| Compound | Space group | System | Theory | Elastic Debye temperature [K] | experiment |
|---|---|---|---|---|---|
| matlockite-type BaFBr | P4/nmm | - | DFT (PBEsol) | 216.0 | - |
| Mg1 S1 Se2 Zn2 | I-4m2 | - | DFT (PBE) | 278.7 | - |
| NbTa2 | P-3m1 | - | DFT (PBEsol) | 268.0 | - |
| Au1 Cu2 In1 | P-3m1 | - | DFT (PBEsol) | 184.8 | - |
| hexagonal close-packed magnesium | - | - | DFT (r2SCAN) | 415.6 | Debye temperature = 330 K (hexagonal) |
| TiCuAl2 | P4/mmm | - | DFT (PBEsol) | 530.6 | - |
| gamma-TiAl | P4/mmm | - | DFT (r2SCAN) | 589.8 | - |
| B2 SrCd | - | - | DFT (PBEsol) | 191.9 | - |
| Ti1 W2 | P-3m1 | - | DFT (r2SCAN) | 327.2 | - |
| B2 N1 P1 | Amm2 | - | GFN1-xTB (tight binding) | 822.3 | - |
| hexagonal titanium diboride | - | - | DFT (PBEsol) | 1235 | Debye temperature = 807 K (calorimetric, low temperature, acoustic modes only convention, low-temperature heat capacity) |
| Ag1 Mo3 | P4/mmm | - | DFT (PBEsol) | 338.0 | - |
| Li1 Se2 Y1 | R-3m | - | DFT (PBEsol) | 286.8 | - |
| Cu1 Ir1 | P-6m2 | - | DFT (PBEsol) | 349.2 | - |
| macedonite (lead titanate) | - | -3% (001) biaxial strain | DFT (PBEsol) | 333.6 | unstrained PbTiO3 (P4mm): Debye temperature = 337 K (polycrystal, calorimetric, specific heat) |
| Mg2 N2 Sr1 | P-3m1 | - | DFT (PBEsol) | 596.4 | - |
| Mo1 Ta1 W2 | F-43m | - | DFT (PBEsol) | 365.1 | - |
| MoP | I41md | - | DFT (PBEsol) | 553.4 | MoP (hexagonal WC-type, P-6m2): Debye temperature = 573 K (single crystal, calorimetric, specific heat) |
| Ga1 In1 Se4 Zn1 | I-4 | - | PET-OMAD-S (machine-learned potential) | 226.8 | - |
| ordered NbAs0.5P0.5 | P-6m2 | - | DFT (r2SCAN) | 509.5 | - |